Calculated properties

compound  space group  system  functional  remark  result  measured
BaSrPbSnO6  P3m1  -  GGA-PBE  -  volume per atom 19.2 Å^3/atom  -
K2PtCl6-type rubidium hexachlorotitanate  -  -  HSE  -  calculated smallest direct gap 3.547 eV  -
CdB₂ZrO₆  R3̄, #148  (0001)-plane biaxial strain: -1%  HSE06@PBE  -  calculated smallest direct gap 6.206 eV  -
ZrAl3-type Pd3Tl  I4/mmm  +0.5% biaxial strain in the (110) plane  GGA-PBEsol  doubtful  DOS within ~0.2 eV of EF 0.364 states/eV per atom  -
buetschliite (K₂CaC₂O₆)  -  -  PBE0@PBE  -  calculated smallest direct gap 7.296 eV  -
cubic La2O3  Ia-3  +2.4% biaxial strain in the (111) plane  r²SCAN  -  lattice parameter a 11.48 Å; volumetric mass density 5.730 g/cc; average nearest-neighbor distance 2.419 Å; min. La–1NN distance 2.399 Å; maximum first-shell La–neighbour separation r_max 2.537 Å; strain along the (111) plane normal -2.217 %  unstrained La2O3 (cubic, Ia-3): a = 11.327 Å, density = 5.898 g/cm³
HfZrTiSe6  -  sheet  HSE  doubtful: the step to a band edge, which was taken from another method's bands, may not hold here  calculated smallest direct gap 1.347 eV  -
aluminum diboride (AlB₂)  P6/mmm, #191  -  GGA-PBEsol  -  lowest optical-branch frequency at the BZ center (negative for an imaginary mode) 300.9 cm^-1  -
HfZrN₂  P6̄m2, #187  +1.2% uniaxial strain parallel to [0001]  GGA-PBE  -  ⟨ε⊥⟩ -0.211 %  -
Mo₃ReS₅Se₃  Pm, #6  -  optB86b-vdW  doubtful: it includes the strain energy of another functional's geometry  formation energy per atom -0.76 eV per atom  -
WCrS₄  P6̄m2, #187  -  GGA-PBE  doubtful: the gap is so narrow that the bands may be crossed or inverted  calculated E_gap 0.11 eV  -
AlSi₂TaO₈  I4̄m2, #119  -  SevenNet-l3i5 (machine-learned potential)  -  formation energy per atom -2.70 eV per atom  -
BaSrHfTiO6  P4/nmm  -0.75% biaxial strain in the (001) plane  r²SCAN  -  volume per atom 13.2 Å^3/atom  -
ZrO2  P42/nmc  +1.12% shear strain between [110] and [001]  GGA-PBE  -  energy relative to the unstrained structure 0.062 meV/atom; τ 0.155 GPa  -
Sc₄InN₅  C2/m, #12  -  GGA-PBE  -  hole eff. mass (directional harmonic avg.) 0.516 m0; G_VRH 130.3 GPa; Hill-averaged Young's modulus 318.1 GPa; isotropic Poisson ratio (VRH) 0.221; longitudinal wave velocity of the polycrystalline aggregate 8.414 km s⁻¹  -
Ge₂N₂O  Cmc2₁, #36  -1.5% uniaxial strain parallel to [001]  r²SCAN  -  electron band mass 0.32 m0  -
LuAlHfO₅  Amm2, #38  P = 6 GPa  r²SCAN  -  volume per atom 12.5 Å^3/atom  -
Zr₂AlBiTe₂  P4̄m2, #115  -  GGA-PBEsol  -  formation energy per atom -0.69 eV per atom  -
BaZrTe₆  Amm2, #38  (001)-plane biaxial strain: +1.5%  PBE+D3(BJ)  -  DOS within ~0.2 eV of EF 0.437 states/eV per atom; energy relative to the unstrained structure 5.920 meV/atom; average in-plane normal stress (+ tensile, − compressive) 1.881 GPa  -
chalcopyrite cadmium silicon phosphide  -  keeping the CdSiAs₂ lattice  r²SCAN  -  electron band mass 0.12 m0  -
Ti₂CdSi  Imma, #74  -  GGA-PBE  doubtful: it includes the strain energy of another functional's geometry  formation energy per atom -0.22 eV per atom  -
Ge₃Hf₃N₈  Imm2, #44  -  PET-MAD-S 1.6 (machine-learned potential)  -  lowest optical-branch frequency at the BZ center (negative for an imaginary mode) 75.04 cm^-1  -
Pd₂CuAl  P6̄m2, #187  P = 4 GPa  r²SCAN  -  DOS within ~0.2 eV of EF 0.475 states/eV per atom  -
Pb₃Al  P6̄m2, #187  -  r²SCAN  -  DOS within ~0.2 eV of EF 0.542 states/eV per atom; mean Fermi speed 9.932 10⁵ m/s  -
TiRuO₄  Cmmm, #65  shear strain of +3.6% between the [001] and [010] directions  GGA-PBEsol  -  average nearest-neighbor distance 1.949 Å; min. Ti–1NN distance 1.956 Å; maximum first-shell Ti–neighbour separation r_max 1.989 Å  -
HfPtS₂Se₂  P2/m, #10  -  PBE+D3(BJ)  -  formation energy per atom -0.89 eV per atom  -
SrCaAsCl  Pmmm, #47  -  rev-vdW-DF2  -  compression modulus 39 GPa  -
Pt₃In₇  Im3̄m, #229  -  DFT-LDA  -  volumetric mass density 11.19 g/cc; average nearest-neighbor distance 2.756 Å; lattice parameter a 9.376 Å; average distance from the In site to its first coordination shell 2.853 Å  a = 9.427 Å (293 K, diffraction)
HgCdSe₂  P3m1, #156  -  GGA-PBEsol  -  G_VRH 14.11 GPa; Hill-averaged Young's modulus 38.78 GPa; C11 71.63 GPa; C12 45.18 GPa; C13 36.92 GPa; C33 81.31 GPa  -
RhCoAl2  P4/mmm  -  GGA-PBEsol  -  volume per atom 12.3 Å^3/atom  -
Li2Mn3BiO8  R-3m  -  PBE+U  -  volume per atom 12.0 Å^3/atom  -
Cs₂SnBr₃I₃  Fmm2, #42  shear strain of +1.5% between the [001] and [010] directions  DFT-LDA  doubtful: the gap is so narrow that the bands may be crossed or inverted  calculated E_gap 0.12 eV  unstrained Cs2SnBr3I3 (cubic, Fm-3m): band gap = 1.43 eV